* WCo₃ (I4/mmm): r2SCAN (remark: doubtful) volume 11.4 Å³/atom; vs lab value: WCo3 (P63/mmc): volume = 11.69 Å³/atom (diffraction)
* Ba₄Zn₂N₂SbAs (Pm): PET-OMat-S (machine-learned potential) volume 28.3 Å³/atom
* Ag₂GeTe₃ (Cc): r2SCAN volume 31.3 Å³/atom
* Sr₃Pt₄Ge₂ (C2/m): PET-MAD-S 1.6 (machine-learned potential) volume 23.4 Å³/atom
* ordered Ba₀.₅Sr₀.₂₅Ca₀.₂₅S (P2/m): r2SCAN volume 29.1 Å³/atom
* MoB (I4₁/amd): r2SCAN volume 10.3 Å³/atom; vs lab value: volume = 10.23 Å³/atom (diffraction)
* Sc4HfAl2 (R-3m): PBEsol volume 20.8 Å³/atom
* Ti₆BP₂ (P-62m): PET-OMat-S (machine-learned potential) volume 14.1 Å³/atom
* K2UBr6 (Fm-3m): r2SCAN volume 36.1 Å³/atom
* Rb₂Cd₂SSe₂ (C2/m): PBEsol volume 30.6 Å³/atom
* BiTe₂Br₄ (P-1): r2SCAN+rVV10 volume 35.2 Å³/atom
* Fe5Ga (C2/m): PBEsol volume 11.3 Å³/atom
* CaScPt2Ga2 (P-3m1): r2SCAN volume 19.3 Å³/atom
* Pd8Cd3Ga (P1): PBEsol volume 15.5 Å³/atom
* LaSc₂Al₂ (P4/mbm): PBEsol volume 22.3 Å³/atom
* Ti₆CrMn₃Ir₂ (Amm2): HSE06 volume 14.0 Å³/atom
* Sn4Ge6S2Te7Se (Pm): MACE-MPA-0 (machine-learned potential) volume 28.4 Å³/atom
* SrInSnH (P3m1): PBEsol volume 23.7 Å³/atom
* ordered TaCo₆Al₀.₅Ga₀.₅ (I4/mmm): PBEsol volume 11.3 Å³/atom
* AuCu₄Zn₄ (I4/mmm): SevenNet-l3i5 (machine-learned potential) volume 13.6 Å³/atom
* Al4Si (I4/m): PET-MAD-S 1.6 (machine-learned potential) volume 15.5 Å³/atom
* RuCo4NiCu2 (Immm): PBEsol volume 11.0 Å³/atom
* SnGe (P21): PET-OMat-S (machine-learned potential) volume 26.8 Å³/atom
* Cs2TaBr6 (P-3m1): r2SCAN volume 35.2 Å³/atom
* CeCoGe (P4/nmm): PBEsol volume 18.4 Å³/atom; vs lab value: volume = 19.90 Å³/atom (diffraction)
* ordered Sn₀.₂₅Ge₀.₇₅Se₀.₇₅Te₀.₁₂₅S₀.₁₂₅ (Imm2): HSE06 volume 24.3 Å³/atom
* Rb₂PdCl₃I (Amm2): PET-MAD-S 1.6+D3(BJ) (machine-learned potential) volume 33.5 Å³/atom
* Ti₆In₆PN₂ (C2/m): r2SCAN volume 17.7 Å³/atom
* ordered RuGe₀.₂₅Si₀.₇₅ (P4/mmm): PET-OMat-S (machine-learned potential) volume 13.0 Å³/atom
* PdPt₄Te (Cm): PET-OMat-S (machine-learned potential) volume 16.9 Å³/atom
* Au₃Cu (R-3m): r2SCAN volume 16.2 Å³/atom; vs lab value: Au3Cu (Pm-3m): volume = 17.07 Å³/atom (diffraction)
* LiMg₂ScTe₄ (Fmm2): PBEsol volume 33.0 Å³/atom